Computed values

| Formula | Space group | System | Method | Result | lab value |
|---|---|---|---|---|---|
| rhombohedral ZnCd₄S₄Se | R3m | - | DFT-HSE06 | theoretical smallest direct gap 2.080 eV | - |
| trigonal FeC₆Sn₂N₆ | P3̄ | - | HSE12s+SOC | theoretical smallest direct gap 5.041 eV; hole mass (harmonic mean over directions) 2.027 m_e | - |
| monoclinic TiHf₃S₃Se₅ | Pm | - | rVV10 | theoretical smallest direct gap 0.248 eV | - |
| tetragonal AuFrI₂Cl | I4/mmm | (100) face, 8.1 Å film | DFT-HSE06 | theoretical smallest direct gap 2.029 eV | - |
| orthorhombic BiTlRbCs | Imm2 | (010) face, 9.4 Å film | DFT-HSE06 | theoretical smallest direct gap 0.573 eV | - |
| tetragonal PdLa₂O₂ | I4/mmm | - | HISS | theoretical smallest direct gap 0.460 eV | - |
| ThS2 | Fm-3m | (311) surface, 11.9 Å film | EV93 | theoretical smallest direct gap 2.499 eV | - |
| monoclinic Al₃YO₆ | C2/c | (001) face, 10.2 Å film | DFT-r2SCAN | theoretical smallest direct gap 4.362 eV | - |
| orthorhombic Hg₃CdMgTe₅ | Imm2 | (010) face, 9.2 Å film | AM05 | theoretical smallest direct gap 1.232 eV | - |
| β-PbO2 | P42/mnm | (110) surface, 7.1 Å film | HSEsol | theoretical smallest direct gap 1.319 eV | - |
| tetragonal MoAl₂O₆ | P4₂/mnm | (001) face, 12.9 Å film | DFT-HSE06 | theoretical smallest direct gap 2.697 eV | - |
| rhombohedral strontium zinc oxide | R3̄m | (112̄0) face, 3.8 Å film | DFT-HSE06 | theoretical smallest direct gap 4.390 eV | SrZnO2 (Pnma): band gap = 3.95 eV (nanostructure, optical absorption edge) |
| SrBe2P2 | I4/mmm | (100) surface, 9.1 Å film | DFT-HSE06 | theoretical smallest direct gap 0.729 eV | - |
| trigonal bismuth fluoride | - | (0001) face, 7.2 Å film | PBEsol+D3 | theoretical smallest direct gap 4.728 eV | - |
| rhombohedral TlAgO₂ | R3̄m | (112̄0) face, 3.4 Å film | DFT-HSE06 | theoretical smallest direct gap 1.987 eV | - |
| Sr5Se4Te | I4/m | (100) surface, 5.0 Å film | HSE12s+SOC | theoretical smallest direct gap 3.004 eV | - |
| monoclinic SnAg₂BaS₂Se₂ | C2 | (100) face, 12.3 Å film | DFT-r2SCAN | theoretical smallest direct gap 1.096 eV | - |
| cubic RhThSb | F4̄3m | (110) face, 9.4 Å film | DFT-HSE06 | theoretical smallest direct gap 0.791 eV | - |
| CdHg4ZnS6 | Cm | (010) surface, 18.4 Å film | DFT-HSE06 | theoretical smallest direct gap 1.427 eV | - |
| monoclinic ZnCsAs | C2/m | - | DFT-HSE06 | theoretical smallest direct gap 1.669 eV | - |
| NaO | P63/mmc | (11-20) surface, 9.2 Å film | DFT-r2SCAN | theoretical smallest direct gap 2.134 eV | - |
| orthorhombic Zn₄MgS₄Se | Imm2 | (100) face, 7.7 Å film | DFT-PBEsol | theoretical smallest direct gap 2.304 eV | - |
| RbKAg2Te2 | P-3m1 | (11-20) surface, 7.1 Å film | HSE12s | theoretical smallest direct gap 2.227 eV | - |
| KCs₂I₃ | - | thin (112̄0)-oriented layer, about 10 Å thick ({110} on the underlying cubic axes) | DFT-HSE06 | theoretical smallest direct gap 4.511 eV | - |